{"compound": "cubic perovskite BaNbO3", "space_group": "Pm-3m", "method": "rSCAN", "density of states within about 0.2 eV of the Fermi level [states/eV per atom]": 0.253}
{"compound": "In2Al5As6Bi", "space_group": "R3m", "method": "MACE-MPA-0 (machine-learned potential)", "elastic constant C44 [GPa]": 16.61, "Poisson's ratio (Hill average)": 0.349, "longitudinal speed of sound in a polycrystal [km/s]": 4.371, "transverse speed of sound in a polycrystal [km/s]": 2.106, "elastic Debye temperature [K]": 238.3}
{"compound": "HfZrGa2", "space_group": "C2", "method": "PBEsol", "volume [Å³/atom]": 18.4}
{"compound": "Yb2FeH6", "space_group": "Fm-3m", "method": "optPBE-vdW", "mean electron mass [m_e]": 1.05}
{"compound": "Ta2Ru", "space_group": "C2/m", "system": "-1.2% uniaxial strain along [100]", "method": "r2SCAN", "density of states within about 0.2 eV of the Fermi level [states/eV per atom]": 0.655, "energy relative to the unstrained cell [meV/atom]": 1.502, "uniaxial stress, positive in tension [GPa]": -2.363}
{"compound": "CaGa2Po4", "space_group": "I422", "method": "PBEsol", "energy of formation [eV/atom]": -0.44}
{"compound": "In2Al4As3Bi3", "space_group": "P3m1", "method": "r2SCAN", "shear modulus (Hill average) [GPa]": 26.82, "Young's modulus (Hill average) [GPa]": 68.60, "elastic constant C11 [GPa]": 90.65, "elastic constant C12 [GPa]": 34.33, "elastic constant C13 [GPa]": 27.90, "elastic constant C33 [GPa]": 104.1}
{"compound": "YPd2In3", "space_group": "P6/mmm", "method": "PET-OMAD-S (machine-learned potential)", "elastic constant C44 [GPa]": 49.54, "Poisson's ratio (Hill average)": 0.305, "longitudinal speed of sound in a polycrystal [km/s]": 4.271, "transverse speed of sound in a polycrystal [km/s]": 2.260, "elastic Debye temperature [K]": 273.9}
{"compound": "W2ReS4Se2", "space_group": "Cm", "system": "at 4 GPa", "method": "r2SCAN+D3(BJ)", "density of states within about 0.2 eV of the Fermi level [states/eV per atom]": 0.454}
{"compound": "UPt2In", "space_group": "I4/mmm", "system": "+2% biaxial strain in the (001) plane", "method": "r2SCAN", "density of states within about 0.4 eV of the Fermi level [states/eV per atom]": 0.921, "largest spin moment on one atom [μB]": 2.219, "energy relative to the unstrained cell [meV/atom]": 7.635, "mean in-plane stress, positive in tension [GPa]": 3.064}
{"compound": "Rh10SnGe5", "space_group": "Pm", "system": "-1.5% biaxial strain in the (001) plane", "method": "PET-OMat-S (machine-learned potential)", "volume [Å³/atom]": 14.7}
{"compound": "SiH4", "space_group": "I-43m", "system": "at 1 GPa", "method": "LDA", "volume [Å³/atom]": 9.8}
{"compound": "AgCuCoSn", "space_group": "Pmmm", "system": "+3% shear strain between [010] and [100]", "method": "optB88-vdW", "lowest optical phonon at the zone centre (negative if imaginary) [cm⁻¹]": 57.03}
{"compound": "CO2", "space_group": "P42/mnm", "method": "PBEsol", "volume [Å³/atom]": 9.0, "experiment": "CO2 (Pa-3): volume 14.82 Å³/atom (150 K, diffraction)"}
{"compound": "Mg7Sn", "space_group": "Fm-3m", "system": "+3% biaxial strain in the (001) plane", "method": "SOGGA11", "volume [Å³/atom]": 25.0}
{"compound": "IrRuO3", "space_group": "Pm-3m", "method": "r2SCAN", "volume [Å³/atom]": 11.7}
{"compound": "AsSbSeTe2", "space_group": "C2", "system": "at 1 GPa", "method": "PBEsol", "volume [Å³/atom]": 27.2}
{"compound": "CoCuAs", "space_group": "F-43m", "method": "HSEsol", "calculated band gap [eV]": 0.00}
{"compound": "Mn2Ir4InAl", "space_group": "P4/mmm", "method": "PET-OMat-S (machine-learned potential)", "bulk modulus [GPa]": 213}
{"compound": "AgGaSnSe4", "space_group": "Imma", "method": "PBEsol", "density [g/cm³]": 6.064, "mean distance to the nearest neighbour [Å]": 2.587, "lattice constant a [Å]": 7.698, "lattice constant b [Å]": 7.875, "lattice constant c [Å]": 11.06, "mean distance from the Ga site to its 6 nearest neighbours [Å]": 2.613, "experiment": "AgGaSnSe4 (tetragonal): density 5.419 g/cm³ (calculated from X-ray cell)"}
{"compound": "Sr3V2O8", "space_group": "C2", "system": "+1.6% biaxial strain in the (001) plane, other dimensions held", "method": "HSE06", "calculated band gap [eV]": 5.21, "experiment": "unstrained Sr3V2O8 (rhombohedral, R-3m): optical gap 3.85 eV (fundamental absorption boundary, optical absorption)"}
{"compound": "SrZn4Sn", "space_group": "F-43m", "method": "LDA", "remark": "doubtful: it includes the strain energy of another functional's geometry", "energy of formation [eV/atom]": -0.08}
{"compound": "YNiLi", "space_group": "Pmma", "method": "PBEsol", "remark": "without LO-TO splitting", "top optical phonon [cm-1]": 370}
{"compound": "V2SSe3", "space_group": "Pmn21", "method": "HSE06", "largest spin moment on one atom [μB]": 1.447}